Simulation summary

We ran r²SCAN on BaCd(CO3)2 [R-3c, No. 167] and found that its calculated band gap is 4.24 eV. We ran r²SCAN on VWN2 [R3m, No. 160] and found that its shear modulus is 195 GPa and its Young's modulus is 478 GPa. When Na2CoO3 [Cm, No. 8] is calculated with r²SCAN, the formation energy is -1.44 eV per atom. When ordered Ba0.5Sr0.5I2 [Pmn21, No. 31] is calculated with r²SCAN+rVV10, the formation energy is -2.01 eV per atom. We ran HSE06+D3 on CuAuS [Cmme, No. 67] and found that its calculated least direct gap is 1.52 eV, its density is 9.32 g/cm³ and its energy above competing phases is 90 meV/atom. We ran r²SCAN on NbNiSn [F-43m, No. 216] and found that its calculated band gap is 0.00 eV. We ran HSE06 on PbSbO2I [C2/m, No. 12] and found that its calculated least direct gap is 2.54 eV. In the lab, PbSbO2I (alloy, I4/mmm) shows a band gap of 2.48 eV (UV/Vis diffuse reflectance). When TaMoReB6 [P3m1, No. 156] (nonmagnetic calculation) is calculated with r²SCAN, the formation energy is -0.50 eV per atom. When CuH [P63mc] is calculated with r²SCAN, the density is 6.81 g/cm³, the energy above competing phases is 116 meV/atom and the cohesive energy is 3.00 eV/atom. Measurements on CuH (P63mc) find a density of 6.38 g/cm³ (298 K). We ran r²SCAN+rVV10 on RbCuTiTe3 [P21/m, No. 11] and found that its bulk modulus is 28 GPa. When KNaNb2O6 [R3, No. 146] is calculated with r²SCANh, the magnetic moment is 0.00 μB per atom. We ran r²SCAN+U+rVV10 on Mn2V4O13 [C2/m, No. 12] and found that its density is 3.83 g/cm³ and its energy above competing phases is 44 meV/atom. When YSc7Rh2 [Pc] is calculated with PBE, the density is 4.40 g/cm³, the energy above competing phases is 16 meV/atom, the cohesive energy is 4.86 eV/atom and the states at Fermi level is 1.31 per eV per atom. We ran r²SCANh on Na2HgO2 [I4/mmm] and found that its calculated band gap is 2.81 eV. When Li6SmOs [P4/nmm, No. 129] is calculated with r²SCAN, the volume is 21.2 Å³ per atom. We ran HSE06 on chalcopyrite LiInSe2 and found that its magnetic moment is 0.00 μB per atom. We ran r²SCAN on V3Mo2GaC4 [P-6m2, No. 187] (nonmagnetic calculation) and found that its formation energy is -0.35 eV per atom. When ordered TiI1.5Cl1.5 [P-62m, No. 189] is calculated with r²SCAN+U, the magnetic moment is 0.00 μB per atom. We ran r²SCAN+rVV10 on magnesite (MgCO3) [R-3c] and found that its shear modulus is 74 GPa and its Young's modulus is 185 GPa. Measurements on it find a shear modulus of 69.9 GPa (Brillouin scattering) and a Young's modulus of 169.7 GPa (magnesite). We ran r²SCAN on wurtsalt ZnZrN2 [P3m1, No. 156] and found that its density is 6.24 g/cm³, its energy above competing phases is -57 meV/atom and its cohesive energy is 5.31 eV/atom. We ran r²SCAN+D4 on ScZr3Cl4 [R-3m, No. 166] and found that its formation energy is -1.63 eV per atom. We ran r²SCAN+rVV10 on OsC2O2I3 [Cm, No. 8] and found that its density is 4.57 g/cm³, its energy above competing phases is 37 meV/atom and its cohesive energy is 4.74 eV/atom. We ran PBEsol on sperrylite (PtAs2) and found that its magnetic moment is 0.00 μB per atom. When CaZrTeO6 [Pc, No. 7] is calculated with r²SCAN, the calculated band gap is 3.45 eV. When Be3Ti2N4 [P63/mmc] is calculated with r²SCAN, the bulk modulus is 252 GPa. We ran r²SCAN on LiSiON [P3m1, No. 156] and found that its density is 2.88 g/cm³, its energy above competing phases is 138 meV/atom and its cohesive energy is 5.37 eV/atom. We ran HSE06 on Er2O2(SO4) [I-42m, No. 121] (remark: 4f levels left out) and found that its calculated least direct gap is 7.45 eV. We ran r²SCAN on GdFeSi [P4/nmm, No. 129] (wavelength: 633, thickness: 10) and found that its chroma C* is 4, its share of sunlight that a flat surface absorbs is 50 %, its share of daylight that a film 10 nm thick passes is 31 % and its width of the hyperbolic range of photon energy is 0.00 eV. We ran r²SCAN on Ca2FePt7P3 [I-4m2, No. 119] and found that its largest atomic moment is 3.66 μB, its magnetisation is 0.00 T, its size of the spin polarisation at Fermi level is 0.0 % and its lead of parallel spins over the best other order is -26 meV per magnetic atom. When U4PdGa12 [Im-3m, No. 229] is calculated with r²SCAN, the density is 9.84 g/cm³, the energy above competing phases is -47 meV/atom, the cohesive energy is 4.01 eV/atom and the states at Fermi level is 0.34 per eV per atom. We ran r²SCAN on Ba2InTaO6 [Fm-3m] and found that its density is 7.73 g/cm³, its energy above competing phases is -71 meV/atom and its cohesive energy is 6.13 eV/atom. When LiCr2AsO6 [R3, No. 146] is calculated with r²SCAN+U, the magnetic moment is 0.00 μB per atom.